crystal  symmetry  case  lab value  functional  remark  atomic volume [A^3/atom]
Sb6TeSe3  Pm  +2.4% biaxial strain in the (100) plane  -  PBEsol  -  29
In3GaAs3Sb  Cm  -  -  r2SCAN  -  29
Ir1 O6 Pd1 Sr1  P312  -  -  PBEsol  -  14
Ca2PtNiO6  R-3  -  -  r2SCAN  -  11
Bi1 I6 In1 Na2  R3  -  -  PBEsol  -  40
Cu1 Pd2 Pt3  P-3m1  under 6 GPa  -  PET-OMat-S (machine-learned potential)  -  14
MgZn7S4Se4  P3m1  -  -  PET-OMat-S (machine-learned potential)  -  22
CsKTeSe  P3m1  -  -  PET-OMat-S (machine-learned potential)  -  46
Al2 B1 In3 Sb6  Pmm2  -  -  r2SCAN  -  30
CoNiCuAl2  P3m1  at 3 GPa  -  PET-OMat-S (machine-learned potential)  -  13
Pd2Si  P63/mmc  at 10 GPa  Pd2Si (P-62m) at ambient pressure: volume 13.94 Å³/atom (diffraction)  PBEsol  -  13
AlB2-type VB2  -  -  volume 7.93 Å³/atom (295 K, diffraction)  LDA  -  7
Ge4 Ir3 La2 Rh1  P-4m2  under 10 GPa  -  PET-OMat-S (machine-learned potential)  -  18
La1 Na2 Sb1 Se4  P2/m  -  -  PBEsol  -  27
Cr1 Mo2 N1 Pt1  P4/mmm  -  -  MACE-MPA-0 (machine-learned potential)  -  13
Cs1 O2 Sm1  R-3m  -  Cs1 O2 Sm1 (P63/mmc): volume 19.49 Å³/atom (diffraction)  PBEsol  -  19
Au2 Pd1 Sn4  R-3m  -  -  r2SCAN  -  23
Al1 In1 Pt1  P4/nmm  uniaxial [100] strain of +2.25%  -  r2SCAN-L  -  20
InSb4Te7  P-3m1  -0.8% biaxial strain in the (0001) plane  -  r2SCAN+D3(BJ)  -  32
Ge6 Ti1 Zr2  C222  -  -  HSE06  -  17
Zr4PtCu  I422  -  -  PBEsol  -  19
Pt7Pb  Fm-3m  -  -  WC  -  16
C2HBr5  Pnma  under 1.5 GPa  -  r2SCAN+D3(BJ)  -  23
Fe1 Ni6 Pd2  C2/m  -  -  PET-OMat-S (machine-learned potential)  -  12
Cl2 Rb1  I4/mmm  +3% (110) biaxial strain  -  HSE06  -  41
Ir1 Pt1 Ru4 W2  C2  ordered variant in C2  -  PET-MAD-S 1.6 (machine-learned potential)  -  14
Cd4 Se1 Sn2 Te5  P3m1  -  -  MACE-MPA-0 (machine-learned potential)  -  29
Al1 Ca1 La1 Sn1  Amm2  -  -  r2SCAN+SOC  -  30
Ga2 P2 Se3 Te3  P2/m  -  -  rVV10  -  25
Al1 Br1 Cl2  C2/m  -  -  LDA  doubtful: it relaxed to a cell whose proportions differ from the given one's by over 8%  26
La1 Na1 O6 Sn2  P4/mmm  -  -  r2SCAN+rVV10  -  13
As1 Sb1 U1  P4/nmm  -  volume 24.32 Å³/atom (diffraction)  mBEEF  -  23